Calculated properties

When tetragonal InGa2P3 [I-4m2] (+1.5% biaxial strain in the (110) plane) is calculated with PBEsol, the lattice parameter along the a axis is 3.941 Å, the c-axis lattice parameter is 17.07 Å, the ρ is 4.351 g/cc, the ⟨dNN⟩ is 2.406 Å, the shortest center-to-vertex distance in the In coordination polyhedron is 2.527 Å and the distance from In to its farthest first-shell neighbor is 2.527 Å.
When monoclinic Ga3InAlN5 [Cm] is calculated with PET-OMAD-S+D3(BJ) (machine-learned potential), the atomic volume is 10.2 Å^3/atom.
We ran PET-OMAD-S (machine-learned potential) on alpha-caesium tin bromide (-0.5% biaxial strain in the (110) plane) and found that its atomic volume is 37.9 Å^3/atom.
We ran PET-OMat-S (machine-learned potential) on cubic ScMg [Pm-3m] (on the lattice of CeMg) and found that its K0 is 25 GPa.
We ran SevenNet-l3i5+D3(BJ) (machine-learned potential) on BaSrTi2O6 [Amm2] (+2.4% biaxial strain in the (001) plane, other dimensions held) and found that its energy relative to the unstrained structure is 15.18 meV per atom and its ⟨σ∥⟩ (tension positive) is 7.599 GPa.
We ran GW (G0W0@PBE) on monoclinic AuAlCl4 [C2/m] and found that its calculated minimum vertical band gap is 3.671 eV.
When orthorhombic AgAu2Sn [Pmm2] is calculated with r²SCAN, the atomic volume is 19.0 Å^3/atom.
We ran r²SCAN+rVV10 on orthorhombic Ti2CdPb [Pmmm] (+1.5% biaxial strain in the (001) plane, other dimensions held) and found that its mean density of states in a window of roughly ±0.2 eV centred on EF is 0.725 states/eV per atom, its mean carrier speed at the Fermi energy is 3.450 10⁵ m/s, its energy relative to the unstrained structure is 6.154 meV per atom and its ⟨σ∥⟩ (tension positive) is 3.373 GPa.
When hexagonal TaMoB4 [P-6m2] is calculated with PBEsol, the mean density of states in a window of roughly ±0.4 eV centred on EF is 0.245 states/eV per atom.
When Ga4P2AsSb [R3m] is calculated with HSE06, the calculated energy gap is 0.42 eV.
When orthorhombic NaLiIn2Se4 [C2221] is calculated with PBEsol, the formation enthalpy is -0.77 eV/atom.
When MgO [Fm-3m] (+3% biaxial strain in the (111) plane) is calculated with PBE, the atomic volume is 10.1 Å^3/atom. As measured, unstrained MgO (Fm-3m) has a volume of 9.34 Å³/atom (296 K, diffraction).
We ran PBE on W2SO9 [Cmmm] (at 3 GPa) and found that its distance from O to its farthest first-shell neighbor is 1.912 Å and its volume change is -1.640 %.
We ran r²SCAN on monoclinic In2GaAlO6 [Cm] and found that its electron band mass is 0.25 m_e.
When monoclinic NaMg4LaSb4 [P2/m] is calculated with BLYP+D3, the formation enthalpy is -0.80 eV/atom.
We ran SevenNet-l3i5 (machine-learned potential) on monoclinic Ag3Cu2Cl5 [C2/m] (-1% biaxial strain in the (010) plane) and found that its energy relative to the unstrained structure is 0.374 meV per atom and its ⟨σ∥⟩ (tension positive) is -0.251 GPa.
When rocksalt indium monoarsenide [Fm-3m] is calculated with PBEsol, the atomic volume is 22.6 Å^3/atom. In experiments on InAs (F-43m), the volume is 27.79 Å³/atom (diffraction).
When cubic CsLaFeTaO6 [F-43m] is calculated with r²SCAN, the atomic volume is 13.2 Å^3/atom.
We ran PET-MAD-S 1.6 (machine-learned potential) on orthorhombic Mg2PtO4 [Imma] and found that its atomic volume is 11.1 Å^3/atom.
When cubic GaSn3 [Fm-3m] is calculated with PBE, the calculated energy gap is 0.00 eV.
When trigonal W3CrN4 [P3m1] is calculated with PBE, the mean density of states in a window of roughly ±0.2 eV centred on EF is 0.535 states/eV per atom and the DOS spin polarization near EF is 8.63 %.
We ran PBE on tetragonal NaMn2InTe4 [I-42m] and found that its calculated minimum vertical band gap is 1.441 eV.
We ran LDA on rhombohedral Zn2ZrTiO6 [R3] (on the lattice of Cd2ZrTiO6) and found that its calculated energy gap is 2.14 eV.
When trigonal Ga3PAs2 [P3m1] (on the lattice of In3PAs2) is calculated with HSE06, the calculated energy gap is 0.00 eV.
When fcc copper is calculated with LDA, the mean density of states in a window of roughly ±0.2 eV centred on EF is 0.297 states/eV per atom and the mean carrier speed at the Fermi energy is 10.98 10⁵ m/s.
When CsCl-type rubidium iodide [Pm-3m] (at 1 GPa) is calculated with PBE, the calculated minimum vertical band gap is 3.779 eV. When RbI (Fm-3m) at ambient pressure is measured, the band gap is 6.37 eV.
We ran r²SCAN+rVV10 on trigonal TiSSe [P-3m1] and found that its DOS(EF) is 0.173 states/eV per atom.
When Mg6ZnS7 [R-3m] (+1% uniaxial strain along [0001]) is calculated with PBEsol, the atomic volume is 17.2 Å^3/atom.
We ran PW91 on hexagonal iron monogermanide [P6/mmm] and found that its mean density of states in a window of roughly ±0.2 eV centred on EF is 0.779 states/eV per atom, its DOS spin polarization near EF is -49.93 % and its largest single-site spin moment (m_max) is 1.404 μB. Measurements on it find an ordered moment of 1.6 μB (single crystal, for Fe, 4.2 K, single-crystal neutron diffraction).
We ran HSE06 on monoclinic HfWO5 [C2] and found that its calculated minimum vertical band gap is 3.770 eV.
We ran PBEsol on orthorhombic Mg2SnO3 [Immm] (remark: doubtful: it includes the strain energy of another functional's geometry) and found that its formation enthalpy is -2.06 eV/atom.
We ran r²SCAN on rhombohedral Cs4Ni3ZnF12 [R-3m] and found that its largest single-site spin moment (m_max) is 1.760 μB.